DFT results

| formula | space group | case | method | remark | result | measured |
|---|---|---|---|---|---|---|
| LuNiCuAs | I41/amd | - | DFT (PBE) | - | lattice constant a 3.898 Å; c lattice constant 33.67 Å | - |
| 2H-WSe2 | P63/mmc | -1.2% uniaxial strain along [0001] | optB88-vdW | - | lowest ω_opt(Γ) (< 0 if imaginary) 22.81 cm-1 | - |
| Cd4SSe2Te | P3m1 | -1% biaxial strain in the (0001) plane | Stillinger-Weber (force field) | - | lowest ω_opt(Γ) (< 0 if imaginary) 46.00 cm-1 | - |
| ZnMn3O7 | R-3, no. 148 | +1% biaxial strain in the (0001) plane | MACE-MPA-0 (machine-learned potential) | - | energy difference ΔE with respect to the unstrained lattice 2.352 meV/atom; average in-plane stress (tensile positive) 3.260 GPa | - |
| Ca6SiGeO2 | Imm2, no. 44 | +2.4% uniaxial strain along [100] | MACE-MPA-0 (machine-learned potential) | - | energy difference ΔE with respect to the unstrained lattice 3.776 meV/atom; tension-positive uniaxial stress 2.322 GPa | - |
| Al4Te2SeS | P3m1 | -1.5% biaxial strain in the (0001) plane | PBE+D3(BJ) | - | lowest ω_opt(Γ) (< 0 if imaginary) 21.35 cm-1 | - |
| cesium iodide (CsI) | Fm-3m, no. 225 | - | GW (G₀W₀@PBE) | - | calculated minimum vertical band gap 5.867 eV | CsI (Pm-3m): band gap = 6.14 eV (9 K, three-photon spectroscopy) |
| In3AlGa2P6 | P31m, no. 157 | - | r2SCAN+D3(BJ) | - | average electron effective mass 0.17 m_0 | - |
| La2ScTiO6 | P4/mmm, no. 123 | at 4 GPa | RPBE | doubtful | net spin moment 0.06 μB/atom | - |
| PbCdSnH2 | P3m1 | - | HSEsol | - | calculated E_gap 0.00 eV | - |
| tetragonal InTe | I4/mcm | -1.5% uniaxial strain along [110] | PET-OMAD-S (machine-learned potential) | - | energy difference ΔE with respect to the unstrained lattice 0.783 meV/atom; tension-positive uniaxial stress -0.547 GPa | - |
| half-Heusler ZrCoAs | - | - | DFT (PBEsol) | - | elastic modulus C44 82.93 GPa; Poisson's ratio (Hill) 0.275; longitudinal sound velocity v_l (polycrystalline) 6.068 km s⁻¹; transverse sound velocity v_t of the polycrystalline aggregate 3.381 km s⁻¹; Debye temperature from elastic constants 444.8 K | - |
| Hf2ZrTiO8 | Cm, no. 8 | at 4 GPa | r2SCAN meta-GGA | - | average electron effective mass 1.11 m_0 | - |
| Zn2SnGeO6 | R3, no. 146 | - | DFT (PBE) | - | lattice constant a 5.211 Å; c lattice constant 13.75 Å; ρ 6.442 g/cc; mean NN distance 1.967 Å | - |
| PtS2 | P-3m1 | +1.6% uniaxial strain along [1-100], other dimensions held | PET-MAD-S 1.6+D3(BJ) (machine-learned potential) | doubtful: it relaxed to a cell whose proportions differ from the given one's by over 8%; without LO-TO splitting | highest-frequency Γ mode without LO–TO splitting 346 cm-1 | PtS2 (P-3m1): highest zone-centre phonon = 343 cm⁻¹ (film, Raman) |
| FePtNi | P3m1, no. 156 | +0.8% biaxial strain in the (11-20) plane | DFT (PBEsol) | - | average DOS within approximately ±0.2 eV of the Fermi level 0.872 states/eV per atom; mean Fermi speed 3.980 10⁵ m/s; near-E_F spin polarization -58.21 %; largest local spin magnetic moment μ_spin 2.782 Bohr magnetons | - |
| AgScO2 | P4/mmm | - | r2SCAN+D3(BJ) | - | mean atomic volume 13.9 Å³/atom | - |
| cubic gallium(III) nitride | - | +0.75% uniaxial strain along [111] | DFT (PBE) | - | calculated minimum vertical band gap 1.492 eV | unstrained GaN (cubic, F-43m): band gap = 3.23 eV (300 K) |
| high-temperature tetragonal niobium oxide phosphate | - | -2% biaxial strain in the (001) plane | PET-OMat-S (machine-learned potential) | - | energy difference ΔE with respect to the unstrained lattice 8.942 meV/atom; average in-plane stress (tensile positive) -5.578 GPa | - |
| PbSi5C4Ge2 | Pmm2, no. 25 | - | PET-OMat-S (machine-learned potential) | without LO-TO splitting | highest-frequency Γ mode without LO–TO splitting 685 cm-1 | - |
| Pb4SnS5 | Immm, no. 71 | - | PET-OMAD-S (machine-learned potential) | without LO-TO splitting | highest-frequency Γ mode without LO–TO splitting 214 cm-1 | - |
| tetragonal potassium hexachlorostannate(IV) | P4/mnc, no. 128 | -1.5% uniaxial strain along [001] | DFT-LDA | - | average electron effective mass 0.52 m_0 | - |
| Na2CuBr3 | P-3m1, no. 164 | - | PET-MAD-S 1.6 (machine-learned potential) | - | lowest ω_opt(Γ) (< 0 if imaginary) -28.09 cm-1 | - |
| CsBa | C2/m | - | r2SCAN meta-GGA | - | average DOS within approximately ±0.2 eV of the Fermi level 1.397 states/eV per atom | - |
| GaAl3P3As | Cm | -1% biaxial strain in the (001) plane | DFT (PBEsol) | - | mean atomic volume 20.7 Å³/atom | - |
| strontium subnitride (Sr2N) | R-3m, no. 166 | +2.4% uniaxial strain along [0001] | DFT (PBEsol) | - | average DOS within approximately ±0.2 eV of the Fermi level 0.308 states/eV per atom; mean Fermi speed 4.823 10⁵ m/s; energy difference ΔE with respect to the unstrained lattice 2.107 meV/atom; tension-positive uniaxial stress 0.993 GPa | - |
| Ni4GeSi3 | Pm, no. 6 | +1.2% biaxial strain in the (001) plane | DFT-LDA | - | average DOS within approximately ±0.2 eV of the Fermi level 0.258 states/eV per atom; energy difference ΔE with respect to the unstrained lattice 2.929 meV/atom; average in-plane stress (tensile positive) 3.498 GPa | - |
| Ag2GaAlS4 | I-4, no. 82 | +2.4% biaxial strain in the (001) plane, other dimensions held | DFT (PBEsol) | - | mean NN distance 2.362 Å; distance from silver to the closest atom in its first coordination shell 2.557 Å; d_max from Ag to its first coordination shell 2.560 Å | - |
| Cu6PbSb | P4/mmm, no. 123 | on the lattice of Ni6PbSb | DFT (PBE) | - | average DOS within approximately ±0.2 eV of the Fermi level 0.268 states/eV per atom | - |
| InAl3O6 | Cm, no. 8 | - | DFT (PBEsol) | doubtful | harmonic average of the effective mass of holes over crystal directions 1.490 m_0 | - |
| Mn2SSe | R-3m, no. 166 | - | PET-OMat-S (machine-learned potential) | without LO-TO splitting | highest-frequency Γ mode without LO–TO splitting 234 cm-1 | - |
| cuprous bromide (CuBr) | - | freestanding sheet | rSCAN | - | valence band maximum below the vacuum level 5.47 eV | - |